Computed values

We ran r²SCAN+rVV10 on the Ni (111)/KTbS₂ (0001) interface and found that its minimum interfacial distance is 3.24 Å and its dipole-induced potential shift at the interface is 3.05 eV.
When the Sr₂Ru₃O₁₀ (110)/TiC (100) interface is calculated with r²SCAN+rVV10, the work of separation (WoS) is 2.37 J m⁻², the minimum interfacial distance is 1.36 Å and the contact potential difference Φ(Sr₂Ru₃O₁₀) − Φ(TiC) is 0.666 eV.
When a film of Au₃V on amorphous ZrO₂ is calculated with r²SCAN with HSE06 band edges (remark: a learned potential made the glass; doubtful), the p-SBH is 3.50 eV.
When the MgAu (110)/MnO (100) interface is calculated with r²SCAN+rVV10 (remark: this method failed a lab check: work of separation), the work of separation (WoS) is 1.31 J m⁻².
We ran r²SCAN+rVV10 on the IrSi (101)/AlInAs₂ (001) [zincblende (100)] interface and found that its minimum interfacial distance is 2.42 Å and its dipole-induced potential shift at the interface is 1.17 eV.
We ran HSE06 + SOC on Si0.34375Ge0.65625/Si0.46875Ge0.53125 on Si0.25Ge0.75(001) and found that its conduction-band offset (Si₀.₄₆₈₇₅Ge₀.₅₃₁₂₅ minus Si₀.₃₄₃₇₅Ge₀.₆₅₆₂₅) is -0.129 eV, its valence-band offset (Si₀.₃₄₃₇₅Ge₀.₆₅₆₂₅ minus Si₀.₄₆₈₇₅Ge₀.₅₃₁₂₅) is 0.0797 eV, its computed bandgap of Si₀.₃₄₃₇₅Ge₀.₆₅₆₂₅ is 0.886 eV and its computed bandgap of Si₀.₄₆₈₇₅Ge₀.₅₃₁₂₅ is 0.836 eV.
When the tetragonal PbTiO₃ (210)/Cu₂ZnGeTe₄ (001) interface is calculated with r²SCAN+rVV10, the work of separation (WoS) is 1.13 J m⁻², the minimum interfacial distance is 1.81 Å and the dipole-induced potential shift at the interface is -0.818 eV.
When Sc₃MgIn₂ (C2/m, monoclinic) is calculated with DFT (r2SCAN), the r²SCAN adhesion energy per unit area on aluminum (001) is 1.96 J m⁻², the interface energy γ_int with the (001) face of aluminum from r²SCAN is 0.26 J m⁻² and the adhesion-to-cohesion ratio for contact with aluminum (001) at the r²SCAN level is 0.912.
When the LaOCl (001)/KMgF₃ (100) heterointerface is calculated with r²SCAN+rVV10 with HSE06 band edges, the valence-band offset (LaOCl minus KMgF₃) is 0.860 eV and the conduction-band offset (LaOCl minus KMgF₃) is -3.34 eV.
When the ZnGa₂S₄ (100)/Ba₂OTe (001) interface is calculated with r²SCAN+rVV10, the work of separation (WoS) is 0.248 J m⁻², the minimum interfacial distance is 3.59 Å and the dipole-induced potential shift at the interface is 0.291 eV.
When the Cu (111)/MgGeAs₂ (001) interface is calculated with r²SCAN+rVV10 (remark: this method failed a lab check: work of separation), the work of separation (WoS) is 1.79 J m⁻².
We ran r²SCAN+rVV10 on the In (101)/Rh₂P (100) interface, lattice match 4 and found that its work of separation (WoS) is 3.48 J m⁻², its minimum interfacial distance is 2.65 Å and its contact potential difference Φ(In) − Φ(Rh₂P) is -0.659 eV.
When F-43m GaAs(110) on P63/m Si3N4(10-10), fit 2 is calculated with r²SCAN+rVV10, the work of separation (WoS) is 1.62 J m⁻², the minimum interfacial distance is 1.92 Å and the dipole-induced potential shift at the interface is -1.29 eV.
When the NdRhO₃ (001)/tetragonal BaTiO₃ (110) interface is calculated with r²SCAN+rVV10, the work of separation (WoS) is 3.13 J m⁻², the minimum interfacial distance is 1.98 Å and the dipole-induced potential shift at the interface is 0.272 eV.
We ran r²SCAN+rVV10 on the Cs₂TeBr₆ (100)/BaO₂ (001) interface and found that its work of separation (WoS) is 0.192 J m⁻², its minimum interfacial distance is 3.15 Å and its dipole-induced potential shift at the interface is 0.0130 eV.
When Fe₇GaAl₄ (Cm, monoclinic) is calculated with DFT (r2SCAN), the crystallographic density D_x is 6.21 g/cc, the decomposition energy (negative if stable) is 61 meV/atom, the crystal binding energy relative to isolated atoms is 4.31 eV/atom and the total density of states (TDOS) at E_F is 0.49 per eV per atom.
When Pm-3m ZrRh3(111) on I41/amd BaCu2O2(100) is calculated with r²SCAN+rVV10 (remark: this method failed a lab check: work of separation), the work of separation (WoS) is 1.94 J m⁻².
We ran DFT (r2SCAN) on Fe₁₀AlB₃ (Fm3̄m, cubic) and found that its largest atomic magnetic moment is 2.58 Bohr magnetons, its magnetization is 1.815 T, its spin polarization ratio at the Fermi energy (absolute value) is 30 % and its energy of the lowest non-ferromagnetic order relative to the ferromagnetic state is 181 meV per magnetic atom.
When Sr3Si2As4 (C2/c) is calculated with r²SCAN+rVV10, the ΔH_f is -1.01 eV/atom.
We ran DFT (r2SCAN) on Eu₃InO (Pm3̄m, cubic) (remark: the magnetic order is undecided) and found that its largest atomic magnetic moment is 6.67 Bohr magnetons, its magnetization is 0.00 T, its spin polarization ratio at the Fermi energy (absolute value) is 0.00 % and its energy of the lowest non-ferromagnetic order relative to the ferromagnetic state is -1 meV per magnetic atom.
We ran r²SCAN+rVV10 on the ZrTe (101̄0)/Mo₂N (001) interface and found that its work of separation (WoS) is 1.25 J m⁻², its minimum interfacial distance is 2.77 Å and its contact potential difference Φ(ZrTe) − Φ(Mo₂N) is 0.826 eV.
We ran r²SCAN+rVV10 on P21/m MoTe2(001) on R-3m CaGa2As2(11-20) and found that its minimum interfacial distance is 3.12 Å and its dipole-induced potential shift at the interface is 0.824 eV.
When Hf3Au on amorphous HfSiO4 is calculated with DFT (r2SCAN) (remark: a learned potential made the glass), the Φ_m,vac (separated metal slab) is 3.58 eV and the W_sep (unrelaxed) is 2.42 J m⁻².
We ran r²SCAN+rVV10 with HSE06 band edges on the PrNbO₄ (110)/CaZnF₄ (101) heterointerface (remark: 4f levels left out) and found that its valence-band offset (PrNbO₄ minus CaZnF₄) is 2.23 eV and its conduction-band offset (PrNbO₄ minus CaZnF₄) is -0.350 eV.
In experiments on TlInSe2 (I4/mcm), the volume is 27.90 Å³/atom (diffraction). When tetragonal TlInSe2 (I4/mcm) is calculated with DFT (r2SCAN), the atomic volume is 28.9 Å³ per atom.
We ran r²SCAN+rVV10 with HSE06 band edges on the GaP (111)B/GaAs (111)A heterointerface, lattice match 3 and found that its valence-band offset (GaP minus GaAs) is -0.534 eV and its conduction-band offset (GaP minus GaAs) is 0.373 eV.
We ran r²SCAN+rVV10 with HSE06 band edges on the SiC (110) (F4̄3m)/Bi₂Te₂S (0001) heterointerface and found that its valence-band offset (SiC minus Bi₂Te₂S) is -0.206 eV and its conduction-band offset (SiC minus Bi₂Te₂S) is 1.78 eV.
When a LiGa (100)/HfGeO₄ (001) stack is calculated with r²SCAN+rVV10 with HSE06 band edges (remark: this method failed a lab check: a barrier's change between two metals on one substrate), the n-SBH is 1.20 eV and the p-SBH is 5.04 eV.
When a bilayer with PbO on top of WS₂ is calculated with r²SCAN+rVV10 with HSE06 band edges (remark: this method failed a lab check: barrier for holes), the valence-band offset (WS₂ minus PbO) is -0.351 eV.
When an Er (0001)/SrS (100) stack is calculated with r²SCAN+rVV10 with HSE06 band edges (remark: this method failed a lab check: a barrier's change between two metals on one substrate; 4f levels left out), the n-SBH is 0.364 eV and the p-SBH is 3.05 eV.
We ran r²SCAN+rVV10 with HSE06 band edges on a bilayer with ZrS₂ on top of PbI₂ and found that its conduction-band offset (ZrS₂ minus PbI₂) is -0.767 eV.
When a bilayer with MoₓW₁₋ₓS₂ (x = 0.25) on top of PtTe₂ is calculated with r²SCAN+rVV10 with HSE06 band edges (remark: this method failed a lab check: barrier for holes), the valence-band offset (PtTe₂ minus Mo₀.₂₅W₀.₇₅S₂) is 1.33 eV.